Q: What does Stillinger-Weber (force field) give for monoclinic CdZn3S4 (Pm, No. 6)?
A: The atomic volume is 21.0 Å^3/atom.

Q: What does DFT-r2SCAN give for trigonal LiCu2 (P-3m1, No. 164) (in the unit cell of LiAg2)?
A: The N(E) within ~0.2 eV of EF is 0.344 states/eV per atom and the average Fermi velocity is 9.320 10⁵ m/s.

Task: estimate the PET-OMat-S (machine-learned potential) result for orthorhombic Sc2InAlN4 (Pmmm, No. 47) (-0.75% (001) biaxial strain).
Answer: atomic volume 11.1 Å^3/atom

Q: What does DFT-PBEsol give for a sheet of In2TeSe (-1% uniaxial strain in its plane, at right angles to a shortest lattice vector) (remark: without LO-TO splitting)?
A: The highest-frequency Γ mode without LO–TO splitting is 214 cm-1.

Experimentally, GaN (P63mc) has a shear modulus of 123 GPa (isotropic average of measured elastic constants), a Young's modulus of 294 GPa, a C11 of 373 GPa (wurtzite, 300 K), a C12 of 141 GPa (wurtzite, 300 K), a C13 of 106 GPa (wurtzite) and a C33 of 390 GPa (wurtzite, 298 K).
Task: estimate the GFN1-xTB (tight binding) result for wurtzite GaN (P6_3mc, No. 186).
Answer: polycrystalline shear modulus in the Voigt-Reuss-Hill approximation 52.91 GPa, Hill Young's modulus EH 134.4 GPa, single-crystal elastic constant C11 175.6 GPa, single-crystal elastic constant C12 64.40 GPa, single-crystal elastic constant C13 49.35 GPa and single-crystal elastic constant C33 201.1 GPa

Q: What does DFT-PBEsol give for cubic perovskite BaNbO3 (+3% [110]/[001] shear strain)?
A: The N(E) within ~0.2 eV of EF is 0.246 states/eV per atom, the energy difference ΔE with respect to the unstrained lattice is 3.033 meV per atom and the tangential stress is 2.423 GPa.

Task: estimate the DFT-PBEsol result for orthorhombic Fe3NiB2 (Fmm2, No. 42) (+1.2% [100]/[010] shear strain).
Answer: N(E) within ~0.2 eV of EF 0.748 states/eV per atom, near-EF spin polarization -17.62 %, largest local magnetic moment (spin contribution) 1.973 Bohr magnetons, energy difference ΔE with respect to the unstrained lattice 0.543 meV per atom and tangential stress 1.674 GPa

Q: What does DFT-r2SCAN give for hexagonal WN (P6_3/mmc, No. 194) (-3% (0001) biaxial strain)?
A: The N(E) within ~0.2 eV of EF is 0.304 states/eV per atom, the energy difference ΔE with respect to the unstrained lattice is 52.21 meV per atom and the mean in-plane stress (negative in compression) is -29.08 GPa.

Task: estimate the PBE0 result for rhombohedral NaLiNb2O6 (R3, No. 146) (+0.75% [0001]/[11-20] shear strain).
Answer: calculated electronic band gap 5.31 eV

Q: What does r²SCAN+D4 give for orthorhombic CsNC (Amm2, No. 38) (in the unit cell of CsNO)?
A: The calculated electronic band gap is 4.17 eV.

Q: What does DFT-PBE give for tetragonal ReMoO6 (P4/mmm, No. 123) (+2% (001) biaxial strain)?
A: The N(E) within ~0.2 eV of EF is 0.167 states/eV per atom, the energy difference ΔE with respect to the unstrained lattice is 20.05 meV per atom and the mean in-plane stress (negative in compression) is 11.04 GPa.

Task: estimate the DFT-r2SCAN result for hexagonal NbWCo4 (P-6m2, No. 187) (+1.2% [0001]/[1-100] shear strain).
Answer: N(E) within ~0.4 eV of EF 1.410 states/eV per atom, energy difference ΔE with respect to the unstrained lattice 0.517 meV per atom and tangential stress 1.143 GPa

In experiments on HfO2 (monoclinic, P21/c), the smallest direct gap is 5.61 eV (powder, 300 K, diffuse reflectance).
Task: estimate the GW (G0W0 from PBE) result for rutile HfO2.
Answer: calculated minimum direct band gap 5.481 eV

In the lab, SrSnO3 (orthorhombic, Pnma) shows a density of 6.56 g/cm³ (powder, X-ray density).
Task: estimate the DFT-r2SCAN result for cubic perovskite SrSnO3.
Answer: ρ 6.278 g/cm3, average nearest-neighbor distance ⟨dNN⟩ 2.202 Å, unit-cell edge length a 4.067 Å and mean distance between the strontium site and the 12 closest atoms 2.876 Å

Q: What does PET-OMat-S+D3(BJ) (machine-learned potential) give for monoclinic BiPN2Cl4 (Cm, No. 8)?
A: The E_form is -0.34 eV/atom.

Q: What does DFT-r2SCAN give for cubic CsBi2 (Fd-3m, No. 227) (remark: doubtful: it includes the strain energy of another functional's geometry)?
A: The E_form is -0.33 eV/atom.

Task: estimate the PW91 result for orthorhombic Fe3Co4Pt (Cmmm, No. 65) (under uniaxial strain of +2.4% in the [001] direction).
Answer: total magnetic moment per atom 1.90 μ_B/atom

Task: estimate the DFT-PBEsol result for tetragonal MoAs (I4_1md, No. 109).
Answer: bulk elastic modulus 205 GPa

Task: estimate the DFT-PBEsol result for rhombohedral Ru2Cu3 (R-3m, No. 166) (-1% (0001) biaxial strain).
Answer: out-of-plane strain normal to (0001) 0.709 %

Task: estimate the rev-vdW-DF2 result for GeZrCSn (P3m1).
Answer: ρ 6.014 g/cm3, average nearest-neighbor distance ⟨dNN⟩ 2.362 Å, unit-cell edge length a 3.483 Å, c-axis length 15.49 Å and first-shell ⟨d⟩ at the Zr site 2.557 Å

Q: What does DFT-PBEsol give for orthorhombic Cu2CoPtAl4 (Cmmm, No. 65) (+2% (100) biaxial strain)?
A: The unit-cell edge length a is 5.735 Å, the b is 12.02 Å, the c-axis length is 3.024 Å, the ρ is 7.793 g/cm3, the average nearest-neighbor distance ⟨dNN⟩ is 2.536 Å and the minimum distance from Pt to its nearest neighbors is 2.602 Å.

Q: What does DFT-PBEsol give for rhombohedral Ga4P3Sb (R3m, No. 160)?
A: The ρ is 4.643 g/cm3, the average nearest-neighbor distance ⟨dNN⟩ is 2.383 Å, the unit-cell edge length a is 3.962 Å, the c-axis length is 38.97 Å and the mean distance between the gallium site and the 4 closest atoms is 2.432 Å.

Task: estimate the DFT-r2SCAN result for hexagonal Re6IrPd (P-6m2, No. 187).
Answer: N(E) within ~0.2 eV of EF 0.488 states/eV per atom

Q: What does DFT-PBE give for Pb3SnS2Se2 (Pmmm)?
A: The unit-cell edge length a is 4.304 Å, the b is 6.071 Å, the c-axis length is 8.612 Å, the ρ is 7.102 g/cm3, the average nearest-neighbor distance ⟨dNN⟩ is 3.025 Å and the minimum distance from Pb to its nearest neighbors is 3.035 Å.